[PBE+D3(BJ)] S3SeSnTi (space group P3m1), arsenic replacing selenium (AsSe), 1 in 4: unit-cell edge length a = 3.567 Å, c-axis length = 11.31 Å, average bond length at the dopant site (3 nearest neighbors) = 2.594 Å, ΔV_atom/V_atom = -1.355 %
[r2SCAN] wurtzite gallium arsenide (space group P6_3mc): mean atomic volume = 22.7 A^3/atom; vs expt.: GaAs (F-43m): volume 22.59 Å³/atom (diffraction)
[HSE06] InMo3Se3 (10-10) surface (space group P6_3/m), 15.2 Å film: calculated electronic band gap = 0.00 eV; vs expt.: bulk InMo3Se3 (P63/m): band gap 0 eV (a metal, no gap)
[HSEsol] magnesium metastannate, (0001)-oriented film, about 10 Å thick, with Cd for the outermost Mg: ionization potential = 6.89 eV